crystal & space group & case & theory & remark & result & lab value \\
\hline
Al4P3As & P-4m2 & -0.8% uniaxial strain along [100] & MN12-SX & - & computed direct band gap 2.223 eV & - \\
ordered Sn$_{0.2}$Si$_{0.3}$Ge$_{0.5}$ & R3m & +1.5% shear strain between [0001] and [1-100] & r2SCANh & - & computed band-gap energy 0.49 eV & - \\
Sr4N2HI & R-3m & - & r2SCAN meta-GGA & without LO-TO splitting & ω$_{max}$(Γ) 752 1/cm & - \\
Nb$_{4}$GeC$_{2}$Sb & P$\bar{6}$m2 & - & DFT (PBEsol) & - & electronic density of states near the Fermi level (within about 0.2 eV) 0.518 states/eV per atom; Voigt–Reuss–Hill shear modulus 91.16 GPa; modulus of elasticity (Hill average) 236.7 GPa; elastic constant C$_{11}$ 289.6 GPa; elastic constant C$_{12}$ 130.7 GPa; elastic constant C$_{13}$ 160.3 GPa & - \\
ScAg$_{5}$ & P$\bar{6}$2m & - & r2SCAN meta-GGA & - & ρ(300 K) 16.2 uOhm cm & - \\
NbPtCu4 & F-43m & +1.6% biaxial strain in the (110) plane & LDA (VWN) & - & electronic density of states near the Fermi level (within about 0.2 eV) 0.605 states/eV per atom & - \\
WRuIr2 & Amm2 & - & r2SCAN meta-GGA & - & electron-phonon coupling parameter 0.270; electronic MFP λ$_{e}$ (T = 300 K) 13.41 nm & - \\
Rh2O3(II)-type In$_{2}$O$_{3}$ & - & -0.75% uniaxial strain along [010] & r2SCAN+D4 & - & lowest q = 0 optical phonon frequency ν$_{opt}$ (minus sign if imaginary) 95.47 1/cm; mean high-frequency relative permittivity 4.635; zero-frequency electronic refractive index (directional average) 2.153 & unstrained In2O3 (Ia-3): electronic permittivity = 4.08 (single crystal); unstrained In2O3 (cubic, Ia-3): refractive index = 2.093 (at 589 nm) \\
Ni$_{3}$In$_{2}$Ge & P6/mmm & - & DFT (PBEsol) & - & computed band-gap energy 0.00 eV & - \\
LaSn$_{2}$ & P$\bar{3}$m1 & on the lattice of SrSn2 & PET-MAD-S 1.6 (machine-learned potential) & - & lowest q = 0 optical phonon frequency ν$_{opt}$ (minus sign if imaginary) 61.11 1/cm & - \\
LaCu$_{2}$Zn$_{2}$ & I4/mmm & +2% biaxial strain in the (110) plane & HSE06 hybrid DFT & - & lowest q = 0 optical phonon frequency ν$_{opt}$ (minus sign if imaginary) 92.98 1/cm & - \\
KCuO & I4/mmm & +1.5% biaxial strain in the (001) plane & DFT (PBEsol) & - & V/N 19.7 Å³/atom & unstrained KCuO (I4/mmm): volume = 19.82 Å³/atom (diffraction) \\
TaPt$_{2}$ & Cmcm & - & r2SCAN meta-GGA & - & V/N 16.1 Å³/atom & volume = 15.90 Å³/atom (diffraction) \\
In$_{4}$AlP$_{4}$Bi & Imm2 & - & DFT (PBEsol) & - & lowest q = 0 optical phonon frequency ν$_{opt}$ (minus sign if imaginary) 18.79 1/cm & - \\
ordered Zr$_{0.25}$Ti$_{0.75}$Cu & P4mm & - & HISS & - & electronic density of states near the Fermi level (within about 0.2 eV) 0.514 states/eV per atom & - \\
ordered K$_{0.5}$Na$_{0.5}$SbO$_{2}$ & C2 & - & r2SCAN meta-GGA & - & average bond length from K to its 6 closest atoms 2.821 Å; average bond length from Na to its 6 closest atoms 2.716 Å & - \\
Sc$_{2}$N & R$\bar{3}$m & - & PET-OMat-S (machine-learned potential) & - & Voigt–Reuss–Hill shear modulus 53.17 GPa; modulus of elasticity (Hill average) 134.0 GPa; elastic constant C$_{11}$ 217.9 GPa; elastic constant C$_{12}$ 55.90 GPa; elastic constant C$_{13}$ 25.70 GPa; elastic constant C$_{33}$ 193.1 GPa & - \\
Cu$_{3}$Ga$_{2}$ & C2/m & - & DFT (PBEsol) & - & bulk modulus 129 GPa & - \\
Ga$_{3}$AlNAs$_{3}$ & Pmm2 & on the lattice of Ga3AlNP3 & r2SCAN meta-GGA & - & lowest q = 0 optical phonon frequency ν$_{opt}$ (minus sign if imaginary) 59.43 1/cm & - \\
LaPO$_{4}$ & I4$_{1}$/a & - & r2SCAN meta-GGA & doubtful: two programs disagree under PBEsol & computed direct band gap 5.048 eV & LaPO4 (P21/c): band gap = 8.7 eV \\
B6C & R-3m & - & PET-OMat-S (machine-learned potential) & - & lowest q = 0 optical phonon frequency ν$_{opt}$ (minus sign if imaginary) 425.4 1/cm & - \\
ScRhSi & P$\bar{6}$2m & - & SevenNet-l3i5 (machine-learned potential) & - & E$_{form}$ -1.11 eV/atom & - \\
WO$_{2}$ & I4/mmm & - & r2SCAN+rVV10 & - & V/N 9.8 Å³/atom & WO2 (P21/c): volume = 11.09 Å³/atom (diffraction) \\
SnHgS$_{2}$ & P$\bar{3}$m1 & - & DFT-LDA & doubtful: it includes the strain energy of another functional's geometry & E$_{form}$ -0.29 eV/atom & - \\